## Hf2AlN3 [Immm]
DFT (r2SCAN) results
density of states within about 0.2 eV of the Fermi energy: 0.219 states/eV per atom

## ZrTiFe4 [F-43m]
DFT (r2SCAN) results
remark: doubtful
volume: 14.1 Å³/atom

## trigonal ordered AlAs<sub>0.5</sub>Sb<sub>0.5</sub> [P3m1]
DFT (LDA) results
second-order elastic constant C<sub>13</sub>: 32.70 GPa
second-order elastic constant C<sub>33</sub>: 134.0 GPa
second-order elastic constant C<sub>44</sub>: 26.89 GPa
VRH Poisson's ratio: 0.277
empirically predicted hardness H<sub>V</sub>: 5.078 GPa
aggregate compressional wave velocity V<sub>P</sub>: 5.147 km/s

## B2 MgY [Pm-3m]
DFT (r2SCAN) results
density of states within about 0.2 eV of the Fermi energy: 1.178 states/eV per atom
mean Fermi speed: 3.371 10⁵ m/s

## tetragonal TiZrBa<sub>2</sub>N<sub>4</sub> [P4mm], (001) biaxial strain, ε = +2.4%
DFT (LDA) results
lowest optical-branch frequency at the BZ center (negative for an imaginary mode): 77.55 cm^-1

## TiTa2Nb3 [P4/mmm]
optB86b-vdW results
density of states within about 0.2 eV of the Fermi energy: 1.694 states/eV per atom

## BaPdLiGa [R3m], on the lattice of BaPdCuGa
DFT (r2SCAN) results
remark: without LO-TO splitting
highest-frequency Γ mode without LO–TO splitting: 400 cm^-1

## zinc blende Si<sub>0.5</sub>Ge<sub>0.5</sub>, (110) biaxial strain, ε = +1.2%
PET-MAD-S 1.6 (machine-learned potential) results
remark: without LO-TO splitting
highest-frequency Γ mode without LO–TO splitting: 406 cm^-1
experimental value: Si0.5Ge0.5 (diamond-type random alloy, Fd-3m): highest zone-centre phonon 490 cm⁻¹ (film, 300 K, Raman scattering)

## GaAlO2 [R-3m], -2.4% uniaxial strain along [1-100]
DFT-PBEsol results
density of states within about 0.2 eV of the Fermi energy: 0.020 states/eV per atom
strain energy: 5.970 meV atom⁻¹
applied uniaxial stress (σ > 0 for tension): -7.795 GPa

## Zr4TiCu [P4/mmm]
PET-OMat-S (machine-learned potential) results
volume: 20.3 Å³/atom

## orthorhombic PtRh<sub>2</sub> [Immm]
HISS results
density of states within about 0.2 eV of the Fermi energy: 1.015 states/eV per atom
mean Fermi speed: 5.380 10⁵ m/s

## Ti5HfSb2 [P-4m2]
DFT (r2SCAN) results
calculated bandgap: 0.00 eV

## orthorhombic PdBa<sub>2</sub>O<sub>4</sub> [Cmmm]
DFT (r2SCAN) results
density: 5.433 g/cm³
average nearest-neighbor distance: 2.236 Å
unit-cell parameter a: 7.994 Å
unit-cell parameter b: 10.03 Å
length of lattice vector c: 3.392 Å
average nearest-neighbor distance at the 6-coordinate Ba site: 2.645 Å

## monoclinic AlZnFe<sub>3</sub>Ca [P2/m]
DFT (r2SCAN) results
density of states within about 0.2 eV of the Fermi energy: 0.643 states/eV per atom
spin polarization near the Fermi level: -28.82 %
highest spin magnetic moment among all atomic sites: 2.810 μB

## orthorhombic Al<sub>2</sub>InN<sub>3</sub> [Imm2], (010) biaxial strain, ε = +0.5%
hybrid DFT (HSE06) results
calculated bandgap: 2.91 eV

## orthorhombic ordered Mg<sub>0.6</sub>Zn<sub>0.2</sub>Cd<sub>0.2</sub> [Imm2]
DFT (r2SCAN) results
first-shell Mg bond distance (max.): 3.368 Å